When Hf2MoRu in P4/mmm is calculated with PBEsol, the volume is 17.1 Å3/atom.

We ran PET-MAD-S 1.6 (machine-learned potential) on CsAuSe3 in C2/c and found that its volume is 32.6 Å3/atom. When it is measured, the volume is 31.67 Å³/atom (diffraction).